Calculations on Mg2CoCu3 (space group P-43m) with DFT-r2SCAN yield a computed E_gap of 0.00 eV. With DD-RSH-CAM, we obtain for KClO₃ (space group P6̄, hexagonal) a computed E_gap of 9.75 eV. As measured, KClO3 (P21/m) has a band gap of 8.0 eV (reflection and photoemission yield spectra). With r2SCAN+U, we obtain for the titanium niobium oxide Ti₂Nb₆O₁₁ (space group C2/m, monoclinic) a computed E_gap of 0.77 eV. With r2SCAN+rVV10, we obtain for Sn2SiTe6 (space group P21/c) a computed E_gap of 0.00 eV. Calculations on α-Zn₂V₂O₇ with DFT-HSE06 yield a computed E_gap of 4.04 eV. With r2SCANh, we obtain for the calcium chromium antimonide CaCrSb (space group P4/nmm, tetragonal) a computed E_gap of 0.74 eV. With r2SCAN+rVV10, we obtain for SmBiMoO5 (space group P-1) (remark: 4f levels left out) a computed E_gap of 0.44 eV. With r2SCAN+D4, we obtain for C₂₀H₂O₁₀N₂₀Se₁₈ (space group P1̄, triclinic) a computed E_gap of 0.13 eV. Calculations on Cs₃RbAu₄ intermetallic (space group Im3̄m, cubic) with DFT-HSE06 yield a computed E_gap of 0.68 eV. With DFT-HSE06, we obtain for the beryllium tungsten nitride BeW₂N₄ (space group R3m, rhombohedral) a computed E_gap of 1.21 eV. Calculations on the scandium aluminum zirconium selenide ScAlZrSe₅ (space group P1̄, triclinic) with r2SCAN+rVV10 yield a computed E_gap of 1.40 eV. Calculations on Bi2CuAlS5 (space group Pnma) with r2SCAN+rVV10 yield a computed E_gap of 0.85 eV.